Calculated properties

compound; symmetry; case; method; remark; result; measured
wolframite-type magnesium tungsten oxide; -; (001) plane strained biaxially by -0.8%; DFT (PBEsol); -; "lowest optical phonon at the zone centre (negative if imaginary) 98.43 cm⁻¹; mean electronic relative permittivity 4.446; long-wavelength refractive index (mean over directions) 2.108"; unstrained MgWO4 (P2/c): refractive index 2.0478 (at 633 nm, middle principal value, prism coupler)
RbTaF6 (rubidium hexafluorotantalate(V)); Fm-3m; +2% strain applied along the [111] axis; DFT (PBEsol); doubtful: two programs disagree under PBEsol; lowest optical phonon at the zone centre (negative if imaginary) 19.84 cm⁻¹; -
CuAl4; R-3m; -; HISS; -; lowest optical phonon at the zone centre (negative if imaginary) 98.19 cm⁻¹; -
Ca2CuO3 (dicalcium cuprate); Immm; -; vdW-DF-cx; -; lowest optical phonon at the zone centre (negative if imaginary) 157.0 cm⁻¹; -
ScIrSi3; I4mm; -; r2SCAN meta-GGA; -; lowest optical phonon at the zone centre (negative if imaginary) 92.20 cm⁻¹; -
NaGaSbH; P3m1; -; DFT (PBEsol); -; lowest optical phonon at the zone centre (negative if imaginary) 93.47 cm⁻¹; -
Ru3As2; P-3m1; -; HSE06 hybrid DFT; -; lowest optical phonon at the zone centre (negative if imaginary) 132.5 cm⁻¹; -
Ba2LuNbO6; Fm-3m; -; DFT (PBEsol); doubtful: two programs disagree under PBEsol; lowest optical phonon at the zone centre (negative if imaginary) -75.02 cm⁻¹; -
Zn2Ga2O5; R3m; +3% biaxial strain in (10-10), no Poisson relaxation; HSE06 hybrid DFT; -; lowest optical phonon at the zone centre (negative if imaginary) 59.72 cm⁻¹; -
Re2S2SeTe; P3m1; -; r2SCAN+rVV10; -; lowest optical phonon at the zone centre (negative if imaginary) 18.90 cm⁻¹; -
Ba2PbO4 (barium orthoplumbate); Pbam; -; DFT (PBEsol); -; lowest optical phonon at the zone centre (negative if imaginary) 58.41 cm⁻¹; -
MgAg2SiTe4; I-4; -; r2SCAN meta-GGA; -; "lowest optical phonon at the zone centre (negative if imaginary) 26.72 cm⁻¹; lattice thermal conductivity across the c axis at 300 K 1.034 W/(m K)"; -